Computed values

Compound, Symmetry, System, experiment, Theory, Result
Au6SbSn, Pmm2, -, -, rev-vdW-DF2, density of states within about 0.2 eV of the Fermi level 0.326 states/eV per atom
SRO (SrRuO3), I4/mcm, "+1.5% biaxial strain parallel to (001), zero out-of-plane strain", "unstrained SrRuO3 (Pnma): ordered moment 1.4 μB (for Ru, neutron powder diffraction)", DFT-PBEsol, "density of states within about 0.2 eV of the Fermi level 0.563 states/eV per atom; spin polarisation near the Fermi level -20.70 %; largest spin moment on one atom 1.121 μB; energy relative to the unstrained cell 6.241 meV/atom; mean in-plane stress, positive in tension 5.771 GPa"
O4TaTi, I-4m2, -, -, DFT-PBE, density of states within about 0.2 eV of the Fermi level 0.695 states/eV per atom; spin polarisation near the Fermi level 88.96 %; largest spin moment on one atom 0.659 μB
Co3Mn, P4/mmm, -, "Co0.75Mn0.25 (alloy, Fm-3m): ordered moment 0.6 μB (for Co, average moment)", DFT-PBE, density of states within about 0.2 eV of the Fermi level 1.017 states/eV per atom; mean Fermi velocity 2.226 10⁵ m/s; spin polarisation near the Fermi level -52.90 %; largest spin moment on one atom 3.159 μB
Si2GeSn, P3m1, +0.8% biaxial strain in the (11-20) plane, -, RPBE, density of states within about 0.2 eV of the Fermi level 0.194 states/eV per atom
BiZn3, I4/mmm, cell parameters taken from Zn3Sn, -, DFT-PBE, density of states within about 0.2 eV of the Fermi level 0.300 states/eV per atom; mean Fermi velocity 13.30 10⁵ m/s
Au3Co3Fe2, P-4m2, -, -, RPBE, density of states within about 0.2 eV of the Fermi level 0.800 states/eV per atom; spin polarisation near the Fermi level -63.18 %; largest spin moment on one atom 2.964 μB
FeRu, P4/nmm, (001)-plane biaxial strain: +1.5%, -, DFT-PBEsol, "density of states within about 0.2 eV of the Fermi level 1.073 states/eV per atom; spin polarisation near the Fermi level 2.33 %; largest spin moment on one atom 2.264 μB; energy relative to the unstrained cell 4.756 meV/atom; mean in-plane stress, positive in tension 4.218 GPa"